{"formula": "Sb1 Sc1 Se2 Te1", "case": "two-dimensional crystal", "xc": "DFT (PBEsol)", "lattice constant a [Å]": 3.994, "mean distance to the nearest neighbour [Å]": 2.784, "height between the outermost atoms [Å]": 6.616}
{"formula": "spinel NiCr2O4", "sg": "Fd-3m", "xc": "DFT (PBE)", "lattice constant a [Å]": 8.340, "density [g/cm³]": 5.192, "mean distance to the nearest neighbour [Å]": 1.983, "measured": "a = 8.3 Å (spinel), density 5.27 g/cm³ (spinel)"}
{"formula": "Mn4 Si7 Ta4", "sg": "I4/mmm", "xc": "DFT (PBE)", "lattice constant a [Å]": 12.76, "lattice constant c [Å]": 4.959}
{"formula": "K2GaBO4", "sg": "F-43m", "case": "at 2.5 GPa", "xc": "r2SCAN meta-GGA", "lattice constant a [Å]": 7.498, "density [g/cm³]": 3.509, "mean distance to the nearest neighbour [Å]": 1.915, "shortest distance from O to its first shell of neighbours [Å]": 1.462, "longest distance from O to its first shell of neighbours [Å]": 1.462, "change in volume [%]": -1.930}
{"formula": "K1 O3 Rb1 Sn2", "sg": "R-3m", "case": "+0.8% biaxial strain in the (0001) plane", "xc": "DFT-LDA", "lattice constant a [Å]": 5.996, "lattice constant c [Å]": 14.24, "density [g/cm³]": 4.608, "mean distance to the nearest neighbour [Å]": 2.302, "shortest distance from K to its first shell of neighbours [Å]": 2.998, "longest distance from K to its first shell of neighbours [Å]": 2.998}
{"formula": "ZrTi7N8", "sg": "C2/m", "case": "-1% biaxial strain in the (001) plane", "xc": "DFT (PBEsol)", "lattice constant a [Å]": 10.32, "lattice constant b [Å]": 5.968, "lattice constant c [Å]": 5.231, "density [g/cm³]": 5.874, "mean distance to the nearest neighbour [Å]": 2.083, "shortest distance from Zr to its first shell of neighbours [Å]": 2.176}
{"formula": "Al1 Co8 Nb1 Ta2", "sg": "P3m1", "xc": "DFT (PBE)", "lattice constant a [Å]": 4.736, "lattice constant c [Å]": 7.693}
{"formula": "monoclinic TiO", "case": "+2% biaxial strain in the (001) plane", "xc": "r2SCAN meta-GGA", "lattice constant a [Å]": 9.506, "lattice constant b [Å]": 4.219, "lattice constant c [Å]": 5.763, "density [g/cm³]": 4.814, "mean distance to the nearest neighbour [Å]": 2.059, "shortest distance from O to its first shell of neighbours [Å]": 1.981, "measured": "TiO (C2/m): a = 9.342 Å (polycrystal, powder XRD, on the paper's own axes); unstrained TiO (α, monoclinic, C2/m): density 4.93 g/cm³ (theoretical density)"}
{"formula": "ordered Mg0.5Zn0.5O", "sg": "Cm", "case": "+1.5% uniaxial strain along [001]", "xc": "DFT (PBE)", "lattice constant a [Å]": 10.50, "lattice constant b [Å]": 6.549, "lattice constant c [Å]": 7.841, "density [g/cm³]": 4.102, "mean distance to the nearest neighbour [Å]": 1.992, "shortest distance from Zn to its first shell of neighbours [Å]": 2.001}
{"formula": "ordered Hf0.5Zr0.5O2", "sg": "I-4m2", "xc": "DFT (PBEsol)", "lattice constant a [Å]": 3.991, "lattice constant c [Å]": 10.59, "density [g/cm³]": 6.570, "mean distance to the nearest neighbour [Å]": 2.060}
{"formula": "TiTa4NbC6", "sg": "P3m1", "xc": "DFT (PBEsol)", "lattice constant a [Å]": 3.129, "lattice constant c [Å]": 15.30, "density [g/cm³]": 11.99, "mean distance to the nearest neighbour [Å]": 2.206, "shortest distance from Ta to its first shell of neighbours [Å]": 2.204, "longest distance from Ta to its first shell of neighbours [Å]": 2.222}
{"formula": "C4 Dy1 La1 Ru6", "sg": "P6/mmm", "case": "+2.4% biaxial strain in the (11-20) plane", "xc": "DFT (PBE)", "lattice constant a [Å]": 5.606, "lattice constant c [Å]": 5.955, "density [g/cm³]": 9.991, "mean distance to the nearest neighbour [Å]": 2.306, "shortest distance from C to its first shell of neighbours [Å]": 2.165, "longest distance from C to its first shell of neighbours [Å]": 2.239}
{"formula": "stannite Cu2ZnSnSe4", "xc": "DFT (PBEsol)", "lattice constant a [Å]": 5.665, "lattice constant c [Å]": 11.33, "density [g/cm³]": 5.727, "mean distance to the nearest neighbour [Å]": 2.422, "measured": "a = 5.684, c = 11.353 Å (stannite, XRD), density 5.67 g/cm³ (stannite, 298 K)"}
{"formula": "Hf1 Li2 Mo1 O6", "sg": "R3", "case": "-0.8% biaxial strain in the (0001) plane", "xc": "DFT (PBEsol)", "lattice constant a [Å]": 5.173, "lattice constant c [Å]": 14.12, "density [g/cm³]": 5.851, "mean distance to the nearest neighbour [Å]": 1.931, "shortest distance from O to its first shell of neighbours [Å]": 1.826, "longest distance from O to its first shell of neighbours [Å]": 2.104}
{"formula": "In4S5Se", "sg": "C2", "xc": "DFT-LDA", "lattice constant a [Å]": 11.41, "lattice constant b [Å]": 6.560, "lattice constant c [Å]": 7.043, "density [g/cm³]": 5.286, "mean distance to the nearest neighbour [Å]": 2.542, "β of the conventional cell [°]": 123.6}
{"formula": "F4 Mn1 Na2 O1", "sg": "Cmc21", "xc": "PBE+U", "lattice constant a [Å]": 3.713, "lattice constant b [Å]": 11.44, "lattice constant c [Å]": 10.72}
{"formula": "Br2 Cl1 Ni2 P1", "case": "two-dimensional crystal", "xc": "DFT (PBEsol)", "lattice constant a [Å]": 3.449, "lattice constant b [Å]": 4.653, "mean distance to the nearest neighbour [Å]": 2.321, "height between the outermost atoms [Å]": 5.213, "shortest distance from Br to its first shell of neighbours [Å]": 2.378, "longest distance from Br to its first shell of neighbours [Å]": 2.404}
{"formula": "B1 In1 N2", "sg": "R3m", "xc": "DFT (PBE)", "lattice constant a [Å]": 3.091, "lattice constant c [Å]": 15.61, "density [g/cm³]": 5.923, "mean distance to the nearest neighbour [Å]": 1.713}
{"formula": "wurtzite MgSe", "case": "+3% biaxial strain in the (11-20) plane", "xc": "DFT (PBEsol)", "lattice constant a [Å]": 4.285, "lattice constant c [Å]": 6.985, "density [g/cm³]": 3.184, "mean distance to the nearest neighbour [Å]": 2.587, "shortest distance from Se to its first shell of neighbours [Å]": 2.587, "longest distance from Se to its first shell of neighbours [Å]": 2.612, "measured": "unstrained MgSe (hexagonal, P63mc): a = 4.145, c = 6.723 Å; unstrained MgSe (rock salt, Fm-3m): density 4.2 g/cm³"}
{"formula": "Ge4 Si7 Sn1", "sg": "Cm", "xc": "r2SCAN meta-GGA", "lattice constant a [Å]": 14.73, "lattice constant b [Å]": 3.946, "lattice constant c [Å]": 9.462, "density [g/cm³]": 3.807, "mean distance to the nearest neighbour [Å]": 2.391, "β of the conventional cell [°]": 106.1}
{"formula": "CdMnTe2", "sg": "Cm", "case": "-0.75% uniaxial strain along [010]", "xc": "DFT (PBEsol)", "lattice constant a [Å]": 7.701, "lattice constant b [Å]": 4.467, "lattice constant c [Å]": 7.743, "density [g/cm³]": 5.592, "mean distance to the nearest neighbour [Å]": 2.696, "shortest distance from Cd to its first shell of neighbours [Å]": 2.779}
{"formula": "Ga1 N4 Sc2 Y1", "sg": "Cm", "case": "at 16 GPa", "xc": "DFT (PBEsol)", "lattice constant a [Å]": 10.24, "lattice constant b [Å]": 3.120, "lattice constant c [Å]": 5.493, "density [g/cm³]": 5.833, "mean distance to the nearest neighbour [Å]": 2.138, "shortest distance from Sc to its first shell of neighbours [Å]": 2.127}
{"formula": "Cd2SSe", "sg": "P3m1", "case": "P3m1 order with 50% unlike pairs", "xc": "DFT (PBEsol)", "lattice constant a [Å]": 4.215, "lattice constant c [Å]": 20.66, "density [g/cm³]": 5.264, "mean distance to the nearest neighbour [Å]": 2.555}
{"formula": "F4 Mg1 Sr1", "sg": "Pmn21", "xc": "DFT (PBE)", "lattice constant a [Å]": 3.788, "lattice constant b [Å]": 6.044, "lattice constant c [Å]": 6.836, "density [g/cm³]": 3.987, "mean distance to the nearest neighbour [Å]": 2.144, "measured": "F4 Mg1 Sr1 (Cmcm): density 3.9 g/cm³ (X-ray density, X-ray powder diffraction)"}